Calculated properties

We ran PBE on AuIn2Sn2 [#12] and found that its cell volume per atom is 25.7 Å3/atom.
We ran PBEsol on Hf4AgZnAl4Ga2 [P-1] and found that its cell volume per atom is 16.8 Å3/atom.
When ZrGeO4 [I41/a] is calculated with r²SCAN, the cell volume per atom is 10.5 Å3/atom. Experimentally, it has a volume of 10.41 Å³/atom (diffraction).
When cubic perovskite potassium bismuthate [#221] is calculated with PBE, the cell volume per atom is 15.7 Å3/atom.
When rhombohedral elemental antimony [#166] is calculated with PET-OMAD-S (machine-learned potential), the cell volume per atom is 29.8 Å3/atom. As measured, Sb (R-3m) has a volume of 29.96 Å³/atom (4 K, diffraction).
When ordered Sc0.5Al0.5N [#12] is calculated with MACE-MPA-0 (machine-learned potential), the cell volume per atom is 10.0 Å3/atom.
When GaFe3O6 [R3] is calculated with PET-OMat-S (machine-learned potential), the cell volume per atom is 10.5 Å3/atom.
We ran PBEsol on ordered Hg0.4Zn0.6S0.4Te0.6 [#8] and found that its cell volume per atom is 26.9 Å3/atom.
When C3Si3N8 [Pm] is calculated with PBEsol, the cell volume per atom is 8.3 Å3/atom.
We ran PET-OMAD-S (machine-learned potential) on TiRhCoAl [#99] and found that its cell volume per atom is 12.9 Å3/atom.
When clinopyroxene magnesium metagermanate [#15] is calculated with MACE-MPA-0 (machine-learned potential), the cell volume per atom is 11.3 Å3/atom. When MgGeO3 (C2/c) is measured, the volume is 10.88 Å³/atom (293 K, diffraction).
When Ba2SrHfTi2O9 [#65] is calculated with MACE-MPA-0 (machine-learned potential), the cell volume per atom is 13.4 Å3/atom.
When W2Ni [#139] is calculated with PBEsol, the cell volume per atom is 14.1 Å3/atom.
We ran MACE-MPA-0+D3(BJ) (machine-learned potential) on ordered Mg0.25Cd0.25Zn0.5O [#6] and found that its cell volume per atom is 13.1 Å3/atom.
When ordered Hf0.5Ti0.5N [#123] is calculated with r²SCAN, the cell volume per atom is 10.6 Å3/atom.
When ordered Sb2Se2.5S0.5 [#31] is calculated with MACE-MPA-0+D3(BJ) (machine-learned potential), the cell volume per atom is 27.0 Å3/atom.
When orthorhombic barium dichloride [#62] is calculated with PBEsol, the cell volume per atom is 28.4 Å3/atom. Experiment gives it a volume of 29.24 Å³/atom (diffraction).
When RuIr [#123] is calculated with LDA, the cell volume per atom is 13.5 Å3/atom.
We ran MACE-MPA-0 (machine-learned potential) on Pb3SnTe2S2 [#123] and found that its cell volume per atom is 31.1 Å3/atom.
When ordered BaZr0.5Ti0.5O3 [#225] is calculated with PBEsol, the cell volume per atom is 13.6 Å3/atom.
When ordered Sn0.5Si0.5 [#36] is calculated with PET-MAD-S 1.6 (machine-learned potential), the cell volume per atom is 27.4 Å3/atom.
When ordered InBr0.5I0.5 [#12] is calculated with PET-OMat-S (machine-learned potential), the cell volume per atom is 36.9 Å3/atom.
We ran PBEsol on Mo3Co3SnGeSi2 [#6] and found that its cell volume per atom is 14.4 Å3/atom.
When ordered Ti0.5Zr0.5Sn0.5Si0.5O4 [#2] is calculated with rigid-ion Morse (force field), the cell volume per atom is 10.8 Å3/atom.
We ran PET-OMat-S+D3(BJ) (machine-learned potential) on BaSrTe2 [P4/mmm] and found that its cell volume per atom is 39.8 Å3/atom.
When ordered Ta0.5Nb0.5Al3 [#12] is calculated with PBE, the cell volume per atom is 16.0 Å3/atom.
We ran MACE-MPA-0 (machine-learned potential) on MnP-type chromium(III) phosphide and found that its cell volume per atom is 12.2 Å3/atom. As measured, it has a volume of 12.47 Å³/atom (diffraction).
When Fe2PdCo3Ni3 [#157] is calculated with PET-OMat-S (machine-learned potential), the cell volume per atom is 11.2 Å3/atom.
We ran TPSS on rock-salt stannous selenide and found that its cell volume per atom is 27.4 Å3/atom. Experimentally, it has a volume of 27.27 Å³/atom (diffraction).
We ran SevenNet-l3i5 (machine-learned potential) on ordered K0.5Li0.5Ta0.5Nb0.5O3 [#5] and found that its cell volume per atom is 14.4 Å3/atom.
We ran PBEsol on Hf4Ni4Pb3Si [#215] and found that its cell volume per atom is 18.2 Å3/atom.
We ran PBEsol on ZnAg3 [#194] and found that its cell volume per atom is 15.9 Å3/atom.